Computed values

Calculations on cinnabar-type CdTe with PBEsol yield a lowest optical-branch frequency at the BZ center (negative for an imaginary mode) of 14.37 1/cm.
With evGW@r2SCAN, we obtain for rhombohedral CuYTe$_{2}$ (R3m, #160) a theoretical band-gap energy of 0.79 eV. Experiment gives CuYTe2 (low-temperature trigonal, P-3m1) a band gap of 0.6 eV (ceramic).
Calculations on trigonal Sc$_{3}$N$_{2}$ (P-3m1, #164) with PET-OMat-S (machine-learned potential) (remark: without LO-TO splitting) yield a highest-frequency Γ mode without LO–TO splitting of 530 1/cm.
With MACE-MPA-0 (machine-learned potential), we obtain for rhombohedral La$_{2}$AlGaO$_{6}$ (R-3, #148) (remark: doubtful: the cell and its end members may not have kept one structure) an E$_{mix}$ (ref. LaAlO$_{3}$ and LaGaO$_{3}$, both R-3c) of 3.047 meV/atom.